First-principles data

Within GGA-PBEsol, CuCo<sub>2</sub>Ru (Imm2) (-3% [010] uniaxial strain) is found to have a mean density of states in a window of roughly ±0.2 eV centred on E<sub>F</sub> of 1.271 states/eV per atom, a mean carrier speed at the Fermi energy of 2.120 10⁵ m/s, a spin polarisation of the electronic states near the Fermi level of -5.08 %, a largest single-site spin moment (m<sub>max</sub>) of 1.197 Bohr magnetons and a uniaxial stress (+ tensile, − compressive) of -10.09 GPa.
Within GGA-PBEsol, PbMgCa<sub>2</sub>Ge<sub>2</sub> (P-4m2) (P-4m2 atomic arrangement with 67% mixed pairs) is found to have a mean atomic volume of 28 Å³ per atom.
Within GGA-PBEsol, monoclinic gallium(III) oxide is found to have a bulk modulus of 170 GPa. When it is measured, the bulk modulus is 182.6 GPa (single crystal, resonant ultrasound spectroscopy).
La2Pd3IrSi4 (P4mm) was studied in PET-MAD-S 1.6 (machine-learned potential), where its elastic stiffness c44 equals 54.31 GPa, its VRH Poisson's ratio equals 0.337, its polycrystalline longitudinal sound velocity equals 4.579 km/s, its v<sub>t</sub> (polycrystal) equals 2.269 km/s and its Θ<sub>D</sub> (elastic) equals 288.4 K.
Cr2AlNbSe6 (R3) was studied in HSE, where its magnetization M equals 0.4 μ_B/atom.
Zr<sub>2</sub>NS (R-3m) was studied in SevenNet-0 (machine-learned potential), where its Hill shear modulus equals 56.96 GPa, its Young's modulus E in the Hill approximation equals 152.5 GPa, its elastic stiffness c11 equals 238.6 GPa, its elastic stiffness c12 equals 102.8 GPa, its elastic stiffness c13 equals 123.5 GPa and its elastic stiffness c33 equals 244.4 GPa.
Within LDA, t-selenium (+2% [11-20] uniaxial strain) (remark: doubtful: it relaxed to a cell whose proportions differ from the given one's by over 8%) is found to have a CBM effective mass of 0.06 mₑ.
WK<sub>2</sub>F<sub>4</sub>Cl<sub>2</sub> (P4/mmm) was studied in GGA-PBEsol (remark: doubtful: it includes the strain energy of another functional's geometry), where its enthalpy of formation equals -1.8 eV atom⁻¹.
Within SevenNet-l3i5 (machine-learned potential), B2 MgAu (Pm-3m) is found to have a mean atomic volume of 18 Å³ per atom. In the lab, MgAu (Pm-3m) shows a volume of 17.31 Å³/atom (diffraction).
ordered Mg<sub>0.5</sub>Cd<sub>0.25</sub>Zn<sub>0.25</sub>Se (Pm) was studied in revPBE (remark: doubtful: it includes the strain energy of another functional's geometry), where its enthalpy of formation equals -0.9 eV atom⁻¹.
WAl2 (Fm-3m) (on the lattice of TaAl2) was studied in r²SCAN, where its average nearest-neighbour interatomic distance equals 2.700 Å and its ⟨d<sub>NN</sub>⟩ (W site, 8-fold coordination) equals 2.700 Å.
Ga<sub>6</sub>SbBi<sub>5</sub> (Pmm2) was studied in r²SCAN, where its mean atomic volume equals 31 Å³ per atom.
Within GGA-PBEsol, Co<sub>4</sub>MnW<sub>3</sub>P<sub>4</sub> (Pm) (under biaxial strain of +1.6% in the (010) plane, other dimensions fixed) is found to have a mean density of states in a window of roughly ±0.4 eV centred on E<sub>F</sub> of 0.719 states/eV per atom, a spin polarisation of the electronic states near the Fermi level of -2.22 % and a largest single-site spin moment (m<sub>max</sub>) of 2.832 Bohr magnetons.
Within GGA-PBE, bismuth monotelluride (R-3m) (-1% biaxial strain parallel to (0001)) is found to have a lattice strain perpendicular to the (0001) planes of 1.777 %.
Within GGA-PBE, tetragonal copper mercury iodide (+1.2% [110] uniaxial strain) is found to have a mean transverse strain ε<sub>trans</sub> of -0.290 %.
ST12 germanium was studied in CHGNet 0.3.0 (machine-learned potential) (remark: doubtful: it relaxed to a cell whose proportions differ from the given one's by over 8%), where its mean atomic volume equals 21 Å³ per atom. As measured, it has a volume of 20.45 Å³/atom (diffraction).